First-principles data

HSE06 hybrid DFT predicts that cesium thallium yttrium iodide (Cs2TlYI6) (Fm-3m) has a calculated least direct gap of 3.88 eV.

HSE06 hybrid DFT gives ordered W0.5Mo0.5F3 (P4/mmm) a net moment of 0.00 μB/atom.

r²SCAN+rVV10 gives SbSe (P-3m1) a density of 5.94 g/cm³, an energy above competing phases of 22 meV/atom, a cohesive energy of 2.97 eV/atom and a states at Fermi level of 0.03 per eV per atom.

DFT (PBE) predicts that cesium manganese sulfide (Cs2Mn4S5) (C2/m) has a density of 3.71 g/cm³, an energy above competing phases of 4 meV/atom and a cohesive energy of 3.83 eV/atom.

r2SCAN meta-GGA gives iron cobalt rhodium germanide (FeCoRhGe) (F-43m) an energy of formation of -0.26 eV/atom.

r2SCAN meta-GGA predicts that copper rhodium sulfide (CuRhS2) (P3m1) has an energy of formation of -0.41 eV/atom.

DFT (PBE) gives zirconium tungsten boride (Zr2WB3) (Cmcm) a density of 8.96 g/cm³, an energy above competing phases of 161 meV/atom, a cohesive energy of 7.23 eV/atom and a states at Fermi level of 0.36 per eV per atom.

r2SCAN meta-GGA gives scandium molybdenum fluoride (ScMoF6) (P-6) a net moment of 0.00 μB/atom.

r2SCAN meta-GGA predicts that NbMn6Ir6 intermetallic (Cmcm) has a largest atomic moment of 3.76 μB, a magnetisation of 0.00 T, a size of the spin polarisation at Fermi level of 14 % and a lead of parallel spins over the best other order of -416 meV per magnetic atom.

r²SCAN+D4 gives LuMoO4(IO3) (P3) a volume of 15.2 Å³/atom.

r2SCAN meta-GGA predicts that thorium niobium oxide (Th2NbO5) (I4/m) has a volume of 14.5 Å³/atom.

r²SCAN+U, by a search for non-collinear orders gives manganese iron oxide (MnFe2O4) (I-42d) a net moment with spins free to turn of 1.93 μB per formula unit.

HSEsol predicts that magnesium tin selenide (Mg2SnSe4) (I-4) has a calculated band gap of 2.32 eV.

r2SCAN meta-GGA predicts that Sr2MnO2Cl2 (I4/mmm) has a volume of 18.5 Å³/atom.

DFT (PBE) predicts that NaGdS2 (R-3m) has a density of 4.31 g/cm³, an energy above competing phases of -123 meV/atom and a cohesive energy of 4.58 eV/atom.

r²SCAN+rVV10 gives Be3SiB2 (Ia-3) a net moment of 0.00 μB/atom.

r²SCAN+rVV10 predicts that cesium iron bromide (Cs3Fe2Br9) (P63/mmc) has a volume of 32.4 Å³/atom. In the lab, it shows a volume of 32.70 Å³/atom (299 K, diffraction).

r²SCAN+rVV10 predicts that CsOH (Pnma) has a net moment of 0.00 μB/atom.

DFT (PBE) predicts that Pd7Pt (Fm-3m) has a net moment of 0.00 μB/atom.

r²SCAN+rVV10 predicts that manganese rhodium chloride (Mn2RhCl6) (Pnnm) has a largest altermagnetic splitting of 0.40 eV, a mean altermagnetic splitting of 0.056 eV and a lead of the best altermagnetic order over the best other of 3.1 meV per magnetic atom.

r2SCAN meta-GGA gives rubidium gold oxide (Rb3AuO) (Cmcm) an energy of formation of -0.76 eV/atom.

r2SCAN meta-GGA gives tetragonal Mn2RhSn (I-4m2) a net moment of 0.00 μB/atom. When Mn2RhSn (I-4m2) is measured, the saturation moment per atom is 0.4925 μB (inverse tetragonal Heusler, 1.8 K, SQUID magnetometry).

r2SCAN meta-GGA predicts that barium bismuth fluoride (Ba2BiF) (R-3m) has a density of 6.13 g/cm³, an energy above competing phases of 296 meV/atom and a cohesive energy of 3.84 eV/atom.

r2SCAN meta-GGA predicts that ordered Ba0.5Sr0.5InSn (P63/mmc) has a net moment of 0.00 μB/atom.

r²SCAN+U+rVV10 gives CrRhO2(OH)2 (Pmc21) an energy of formation of -1.45 eV/atom.

r2SCAN meta-GGA gives Co4NiIr intermetallic (P-6) a net moment of 1.46 μB/atom.

r2SCAN meta-GGA predicts that ScFe2Co3 intermetallic (R3m) has an energy of formation of -0.15 eV/atom.

r2SCAN meta-GGA gives magnesium zinc titanium oxide (MgZnTiO4) (Imma) an energy of formation of -2.77 eV/atom.

DFT (PBE) gives Ta5C3S4 (P3m1) a volume of 16.4 Å³/atom.

r²SCAN+rVV10 gives ordered Cd0.5Zn0.5Cl2 (P2/c) an energy of formation of -1.41 eV/atom.

G0W0@HSE06 predicts that LiCrSe2 (P-3m1) has a least direct gap within one spin by G0W0 from HSE06 of 2.51 eV, a splitting of the conduction edge between the spins by G0W0 from HSE06 of 0.59 eV, a band gap by G0W0 from HSE06 of 1.98 eV and a splitting of the valence edge between the spins by G0W0 from HSE06 of 0.16 eV.

r²SCAN+rVV10 predicts that rubidium iron arsenide (RbFe2As2) (I4/mmm) has a density of 5.18 g/cm³, an energy above competing phases of -49 meV/atom, a cohesive energy of 3.72 eV/atom and a states at Fermi level of 0.38 per eV per atom.